Calculations on ordered Hf0.25Ti0.75O2 (P-4m2, no. 115) (shear strain of +2.25% between the [110] and [001] directions) with GFN1-xTB (tight binding) (remark: doubtful: the cells may differ in a second way, such as a distortion that only some of them made, so their differences needn't come from the stated change) yield a strain energy of -6.819 meV atom⁻¹. With DFT-LDA, we obtain for zinc-blende CdSe (F-43m, no. 216) a bulk modulus B of 63 GPa. Experiment gives CdSe (wurtzite, P63mc) a bulk modulus of 53 GPa. With HSE06@PBE, we obtain for SnSSe (Cm) (+2% uniaxial strain along [010]) a computed band gap E_g of 1.3 eV. When SnSSe (alloy, P-3m1) is measured, the band gap is 1.59 eV (nanostructure, diffuse reflectance). Calculations on Sn3N4 (P31c) with HSE06@PBE yield a computed band gap E_g of 1.4 eV. Measurements on Sn3N4 (γ, spinel, Fd-3m) find a band gap of 1.55 eV. With MACE-MPA-0 (machine-learned potential), we obtain for HfTi5N6 (C2/m, no. 12) a volume per atom of 10 Å3/atom. Calculations on Ni2Cu3Al3 (C2/m) with r²SCAN yield a volume per atom of 12 Å3/atom. With r²SCAN, we obtain for B6P (R-3m, no. 166) (at a pressure of 1.5 GPa) a volume per atom of 9 Å3/atom. With GGA-PBE, we obtain for GaTaC2 (P63mc) a hole effective mass m_h* harmonically averaged over directions of 3.146 m_e, a polycrystalline shear modulus in the Voigt-Reuss-Hill approximation of 61.66 GPa, a Hill-averaged Young's modulus of 163.4 GPa, a second-order elastic constant C11 of 274.4 GPa and a second-order elastic constant C12 of 129.3 GPa. Calculations on HfPtSe4 (P2/m) (-2% biaxial strain in the (100) plane) with PET-OMAD-S+D3(BJ) (machine-learned potential) yield a volume per atom of 20 Å3/atom. With PET-OMat-S (machine-learned potential), we obtain for InGaZnO4 (R3m) a volume per atom of 12 Å3/atom. Calculations on TiZrO4 (I41/a) with r²SCAN (remark: doubtful: it includes the strain energy of another functional's geometry) yield an energy relative to the R-3m phase of -178.7 meV atom⁻¹. With GGA-PBEsol, we obtain for In2PAs (P-4m2) (+2% uniaxial strain along [001]) a strain energy of 1.613 meV atom⁻¹ and a longitudinal stress in uniaxial tension (+) or compression (−) of 1.044 GPa. With r²SCAN, we obtain for LuOs2Si2 (I4/mmm, no. 139) a volume per atom of 16 Å3/atom. Calculations on ordered Zr0.25Ti0.75N (I4/mmm, no. 139) with r²SCAN (remark: doubtful: it includes the strain energy of another functional's geometry) yield a formation energy of -1.9 eV/atom. With PET-OMat-S+D3(BJ) (machine-learned potential), we obtain for SrBiO2Br (Cmcm, no. 63) a volume per atom of 21 Å3/atom. Experiment gives SrBiO2Br (Cmcm) a volume of 20.88 Å³/atom (diffraction). With r2SCAN+D3(BJ), we obtain for H4ScNF4 (I4/mcm, no. 140) (at a pressure of 2 GPa) a cell parameter a of 5.397 Å, a c of 13.05 Å, a crystallographic density D_x of 2.427 g/cm^3, an average nearest-neighbour interatomic distance of 1.505 Å, a shortest Sc–X distance (X in the first shell) of 1.974 Å and a longest Sc bond length in the first coordination shell of 2.007 Å. With DFT-LDA, we obtain for PtTe2 (P-3m1, no. 164) a softest optical mode frequency at q = 0 (negative if unstable) of 105.5 cm⁻¹. Calculations on In8TeSSe6 (R3m) with PBEsol+D3(BJ) (remark: doubtful: it includes the strain energy of another functional's geometry) yield a formation energy of -0.4 eV/atom. With r²SCAN, we obtain for a two-dimensional structure of TiPtSe2Te2 (uniaxially strained by +4% along a shortest lattice vector) (remark: doubtful) an electron affinity of 4.5 eV. With GGA-PBE, we obtain for RhCo (P-6m2, no. 187) (biaxially strained by +2% in the (0001) plane, cell otherwise fixed) a magnetization M of 1.3 μ_B/atom. Calculations on ordered Hg0.5Zn0.5S0.5Se0.5 (R3m, no. 160) with Stillinger-Weber (force field) (remark: without LO-TO splitting) yield a highest optical phonon frequency at Γ of 408 cm⁻¹. Calculations on Mg7Ti (P-6m2, no. 187) (+0.75% biaxial strain parallel to (0001)) with GGA-PBE yield an ε_zz (z normal to the (0001) plane) of -0.295 %. Calculations on ordered K0.5Li0.5NbS3 (R32, no. 155) with GGA-PBEsol yield a formation energy of -1.0 eV/atom. With PET-OMat-S (machine-learned potential), we obtain for Y2Ni2BiSb (R3m) (+3% biaxial strain in the (0001) plane) a volume per atom of 23 Å3/atom.